[PBE+D3(BJ)] Ga4SeTe3 (space group No. 156), (0001) in-plane biaxial strain of +1.5% (remark: doubtful: the gap is so narrow that the bands may be inverted): reciprocal of the direction-averaged inverse hole effective mass = 0.165 mₑ
[GGA-PBE] InN2Y (space group No. 156): lowest zone-centre optic mode frequency (negative when imaginary) = 99.87 1/cm
[optB88-vdW] ZrCo6Si2Ge4 (space group P-6m2): formation energy from the elements = -0.37 eV/atom
[PET-OMat-S (machine-learned potential)] Co3PtS2Sn (space group No. 166), +1.6% strain along the [0001] axis, no transverse cell relaxation: strain energy = 2.389 meV/atom, uniaxial stress σ (positive in tension) = 3.086 GPa
[SevenNet-l3i5 (machine-learned potential)] Ge2Ga2Se5 (space group P-3m1) (remark: doubtful: it includes the strain energy of another functional's geometry): formation energy from the elements = -0.32 eV/atom
[MACE-MPA-0+D3(BJ) (machine-learned potential)] antifluorite Na2Te, uniaxial strain ε = +1.6% along [111]: volume = 30.7 Å³ per atom; vs lab value: unstrained Na2Te (Fm-3m): volume = 32.60 Å³/atom (diffraction)
[PET-OMat-S (machine-learned potential)] C2TiV (space group No. 187) (remark: without LO-TO splitting): highest-frequency Γ mode without LO–TO splitting = 677 1/cm
[r²SCAN+rVV10] Li4Co3OF8 (space group Cm), +2% biaxial strain in the (100) plane: largest atomic spin magnetic moment = 2.631 μB
[r²SCAN+rVV10] Mo4S3 (space group No. 166), constrained to the Mo4Se3 lattice: computed band-gap energy = 0.00 eV
[GGA-PBE] Pb3STe2 (space group No. 139): reciprocal of the direction-averaged inverse hole effective mass = 0.160 mₑ
[rev-vdW-DF2] GeSe, isolated sheet: ionisation energy = 4.68 eV
[PET-OMAD-S (machine-learned potential)] Pb3S2Se (space group No. 63) (remark: doubtful): energy per atom referenced to the Imm2 atomic arrangement = -0.827 meV/atom
[GGA-PBEsol] BaO6SrTiZr (space group No. 129): formation energy from the elements = -3.30 eV/atom
[r²SCAN+rVV10] HfTiSi4 (space group Amm2), +1.5% uniaxial strain along [100]: D(E) averaged from about 0.2 eV below to about 0.2 eV above E_F = 0.213 states/eV per atom
[GGA-PBE] gahnite (Al2O4Zn), (001) in-plane biaxial strain of -3%: reciprocal of the direction-averaged inverse hole effective mass = 1.193 mₑ, strain energy = 15.74 meV/atom, average in-plane stress (tensile positive) = -8.636 GPa
[LAK] Mo2NbO8Ti (space group No. 35): D(E) averaged from about 0.4 eV below to about 0.4 eV above E_F = 0.373 states/eV per atom